HSE predicts that Nd3NSe3 (Pnma) has an atomic volume of 25.5 Å3/atom.
r²SCAN+rVV10 gives InMgAgSe3 (C2221) an atomic volume of 27.0 Å3/atom.
r²SCAN gives FeSc6Sb2 (P-62m) an atomic volume of 22.2 Å3/atom. In the lab, it shows a volume of 21.81 Å³/atom (diffraction).
r²SCAN+rVV10 gives In3AgAs2S2 (P-4m2) an atomic volume of 26.1 Å3/atom.
HSEsol predicts that Cd2Mg2TeS3 (C2) has an atomic volume of 25.6 Å3/atom.
r²SCAN+rVV10 gives ThSbSe (P4/nmm) an atomic volume of 26.6 Å3/atom.
r²SCAN gives HfLiNaO3 (C2/c) an atomic volume of 11.2 Å3/atom.
HSE predicts that LuPaO4 (P4/mmm) has an atomic volume of 12.5 Å3/atom.
r²SCAN predicts that LaPd2Si (Pnma) has an atomic volume of 19.3 Å3/atom.
r²SCAN gives FeMn3 (P4/mmm) an atomic volume of 13.1 Å3/atom.
r²SCAN gives Al2Ca3P4 (C2/c) an atomic volume of 22.3 Å3/atom.
HSE06+D3 predicts that K3DyAs2S8 (C2/c) has an atomic volume of 25.5 Å3/atom.
r²SCAN0 gives BaLu2O4 (Pnma) an atomic volume of 14.7 Å3/atom.
r²SCAN predicts that Cr2SrO4 (Pmmn) has an atomic volume of 12.5 Å3/atom. In experiments on it, the volume is 12.51 Å³/atom (diffraction).
r²SCAN+rVV10 predicts that Bi2Ba5O2 (Ima2) has an atomic volume of 35.4 Å3/atom.
HSE06+D3 predicts that alpha-TiNBr (Pmmn) has an atomic volume of 17.5 Å3/atom. In the lab, it shows a volume of 18.26 Å³/atom (diffraction).
r²SCANh gives pyrochlore Bi2Sn2O7 (Fd-3m) an atomic volume of 13.5 Å3/atom.
r²SCAN predicts that SrMg5O6 (C2/m) has an atomic volume of 10.7 Å3/atom.
r²SCAN+rVV10 predicts that Bi2GaBa (C2/c) has an atomic volume of 32.6 Å3/atom.
r²SCAN+rVV10 predicts that Sc4LiGeTe4 (I4/m) has an atomic volume of 24.6 Å3/atom.
r²SCAN+rVV10 gives SnS2 (R-3m) an atomic volume of 23.1 Å3/atom.
r²SCAN gives Sc4CoRu (I422) an atomic volume of 19.2 Å3/atom.
r²SCAN+U predicts that Mo2Ca3O7 (Cc) has an atomic volume of 12.7 Å3/atom.
r²SCAN gives Ni3Fe4 (P-1) an atomic volume of 11.3 Å3/atom.
r²SCAN+rVV10 gives Bi3Au8Ca (R3m) an atomic volume of 21.1 Å3/atom.
OFR2 gives Co2FeMn (P4/mmm) an atomic volume of 11.2 Å3/atom.
r²SCAN+rVV10 gives Ag2HgSiTe4 (I-42m) an atomic volume of 31.0 Å3/atom.
r²SCAN gives MoYC2 (Pnma) an atomic volume of 13.0 Å3/atom.
GGA-PBEsol predicts that Ga10CoLa3 (Immm) has an atomic volume of 19.8 Å3/atom.
r²SCAN+rVV10 predicts that ZnCuKTe2 (I-4m2) has an atomic volume of 26.5 Å3/atom.
r²SCAN predicts that ZnGeF6 (R-3) has an atomic volume of 11.8 Å3/atom.
r²SCAN predicts that VMnCoGa (F-43m) has an atomic volume of 12.3 Å3/atom.